Task: estimate the optB88-vdW result for Cr2O3 [R-3c].
Answer: maximum site-projected spin moment 2.523 μ_B
Experiment gives it an ordered moment of 2.8 μB (corundum, for Cr, neutron diffraction).

Task: estimate the DFT-PBEsol result for InFe₃O₆ [R3, #146] ((0001) in-plane biaxial strain of +1.5%).
Answer: maximum site-projected spin moment 3.773 μ_B and mean biaxial stress (tension positive) 4.830 GPa

Q: What does DFT-r2SCAN give for RhFeO₃ [Pnma, #62]?
A: The maximum site-projected spin moment is 3.970 μ_B.

Q: What does DFT-r2SCAN give for BaSr₂V₂O₈ [R3̄m, #166]?
A: The maximum site-projected spin moment is 0.000 μ_B.

Q: What does HSE03 give for MnSe₂ [Pa3̄, #205] ((001) in-plane biaxial strain of +3%) (remark: not the ground state)?
A: The maximum site-projected spin moment is 1.167 μ_B.
Experiment gives unstrained MnSe2 (pyrite, Pa-3) an ordered moment of 5 μB (for Mn).

Task: estimate the PBE+U result for MgEuPb [Pnma, #62].
Answer: maximum site-projected spin moment 6.760 μ_B

Task: estimate the DFT-PBE result for Mn₂SeTe [P2/m, #10] (+3% uniaxial deformation along [001]).
Answer: maximum site-projected spin moment 4.089 μ_B, E_strain 5.173 meV atom⁻¹ and axial stress under uniaxial loading (tensile positive) 2.638 GPa

Task: estimate the SCAN result for a two-dimensional structure of CrCl₃.
Answer: maximum site-projected spin moment 2.711 μ_B

Task: estimate the PBE+U result for Na₂NiO₂F [P3̄m1, #164].
Answer: maximum site-projected spin moment 1.480 μ_B

Task: estimate the mBJ result for CuCrO₂ [C2/m, #12].
Answer: maximum site-projected spin moment 2.733 μ_B
In experiments on CuCrO2 (R-3m), the ordered moment is 2.8 μB (for Cr, give or take 0.2, the largest moment of an elliptical helix, at 5 K, by neutron diffraction, on a single crystal).

Task: estimate the DFT-r2SCAN result for CaMn2V2O7 [Cmc21].
Answer: maximum site-projected spin moment 4.440 μ_B

Q: What does mBJ give for MnZnS₂ [Cm, #8]?
A: The maximum site-projected spin moment is 4.247 μ_B.

Task: estimate the DFT-PBE result for ScMn₂Co₅B₂ [P4/mbm, #127].
Answer: maximum site-projected spin moment 3.180 μ_B

Q: What does DFT (LDA) give for CeB₆ [Pm3̄m, #221]?
A: The maximum site-projected spin moment is 0.578 μ_B.
Measurements on it find an ordered moment of 0.7 μB (CaB6 type, for Ce, 1.3 K).

Q: What does DFT-PBE give for Y2Fe14Ga3C2 [C2/m]?
A: The maximum site-projected spin moment is 2.440 μ_B.

Task: estimate the PBE+U result for KFeSe2O8 [P321].
Answer: maximum site-projected spin moment 4.340 μ_B